DFT results

We ran DFT (r2SCAN) on CaRhSb [#62] and found that its resistivity times mean free path along worst axis is 27.1 ×10⁻¹⁶ Ω m².

We ran DFT (r2SCAN) on VCuZn [#107] and found that its wavelength (dip in reflectance) is 400 nm and its reflectance (dip in reflectance) is 49 %.

When C15H11ClLiN3O4 [#2] is calculated with r2SCAN+rVV10, the energy above hull is 471 meV/atom, the cohesive energy is 4.96 eV/atom and the density is 1.63 g/cm³.

When Ti2TaFe3 [#123] is calculated with DFT (r2SCAN), the states at the Fermi level per eV per atom of its element (Ti 3d) is 0.36, the states at the Fermi level per eV per atom of its element (Ta 5d) is 0.42 and the states at the Fermi level per eV per atom of its element (Fe 3d) is 0.42.

When Na2MgHfS4 [P2/m] is calculated with DFT (r2SCAN), the nearest neighbours (Hf–S) is 2.53 Å, the nearest neighbours (Mg–S) is 2.60 Å and the nearest neighbours (Na–S) is 2.80 Å.

Experiment gives CePd2Ga3 (P6/mmm) a volume of 17.88 Å³/atom (diffraction). We ran DFT (r2SCAN) on CePd2Ga3 [#191] and found that its volume is 17.9 Å³/atom.

We ran DFT (r2SCAN) on ScTi3 [#59] and found that its states at the Fermi level is 0.90 per eV per atom.

We ran DFT (r2SCAN) on LaNi2Si2N [#139] and found that its nearest neighbours (Si–N) is 1.74 Å, its nearest neighbours (Ni–Si) is 2.26 Å and its nearest neighbours (La–N) is 2.71 Å.

We ran r2SCAN+rVV10 on CsLaSiS4 [P21/m] and found that its mean electron effective mass is 1.60 m_e.

When Pt2Ga [#62] is calculated with DFT (r2SCAN), the states at the Fermi level is 0.37 per eV per atom.

When Rb2Zr(AsO4)2 [#147] is calculated with DFT (r2SCAN), the mean electron effective mass is 1.00 m_e.

When Mg2Pd2In [#71] is calculated with DFT (r2SCAN), the field gradient Vzz (Mg) is -1.03 ×10²¹ V/m², the field gradient's asymmetry (Mg) is 0.67, the quadrupole coupling size (Mg) is 4.96 MHz, the highest NQR line (Mg) is 1.39 MHz, the field gradient Vzz (Pd) is -8.79 ×10²¹ V/m² and the field gradient's asymmetry (Pd) is 0.94.

We ran r2SCAN+rVV10 on Hg2TcF5 [C2/m] and found that its formation energy is -1.78 eV/atom.

We ran hybrid DFT (HSE06) on Cs3TlMn2Cl9 [#164] and found that its theoretical band gap is 0.16 eV.

When Ba2Ag3Zn4Al [#115] is calculated with DFT (r2SCAN), the resistivity times mean free path along worst axis is 30.3 ×10⁻¹⁶ Ω m².

We ran hybrid DFT (HSE06) on elpasolite Rb2KYF6 [#225] and found that its theoretical band gap is 8.24 eV.

We ran r2SCAN+rVV10 on Er6MnTe2 [#189] and found that its net moment without 4f moments is 0.92 μB per formula unit, its magnetisation without 4f moments is 0.046 T and its spin polarisation at Fermi level percent without 4f moments is 18.

As measured, KAl3(SO4)2(OH)6 (R-3m) has a density of 2.75 g/cm³ (alunite). When alunite (KAl3(SO4)2(OH)6) is calculated with DFT (r2SCAN), the shear modulus is 52.2 GPa, the Young's modulus is 123 GPa, the Poisson ratio is 0.18, the density is 2.83 g/cm³, the hydrostatic bulk modulus is 55.6 GPa and the universal anisotropy index is 0.96.

We ran DFT (r2SCAN) on Sc2AgGe2 [#127] and found that its electrons per atom (filled shells, Sc 3d) is 1.9, its band centre from the Fermi level (filled shells, Sc 3d) is -1.89 eV, its electrons per atom (filled shells, Ag 4d) is 9.7, its band centre from the Fermi level (filled shells, Ag 4d) is -5.27 eV, its electrons per atom (filled shells, Ge 4s) is 1.4 and its band centre from the Fermi level (filled shells, Ge 4s) is -9.04 eV.

We ran r2SCAN + SOC on BaSeS2 [C2/c] and found that its valence spin splitting is 0.00 meV, its valence spin splitting coefficient α is 0.00 eV Å, its conduction spin splitting is 0.00 meV and its conduction spin splitting coefficient α is 0.00 eV Å.

When C16H19NO3S [P1] is calculated with r2SCAN+rVV10, the electron mass (at 15° from the normal to the ac plane) is 6.1 m_e and the electron mass (at 12° from a) is 12 m_e.

When Tl2SeBr6 [I4/m] is calculated with r2SCAN+rVV10, the hole mass (in the ab plane) is 1.0 m_e and the hole mass (along c) is 2.8 m_e.

When K3LiPu2S6 [C2/m] is calculated with r2SCAN+rVV10, the effective density of valence states at 300 K is 7.1e+19 per cm³, the distance to the next valence band of its spin is 0.02 eV and the distance to the valence top of the other spin is 0.81 eV.

As measured, Ga0.5In0.5As (alloy, F-43m) has a pressure slope of the gap of 109.5 meV/GPa. We ran r2SCAN+rVV10 on CuPt-ordered InGaAs2 [R3m] and found that its gap slope with pressure is 69.4 meV/GPa, its theoretical gap slope with log volume is -4.53 eV, its theoretical least direct gap slope with log volume is -4.53 eV and its hydrostatic bulk modulus is 65.2 GPa.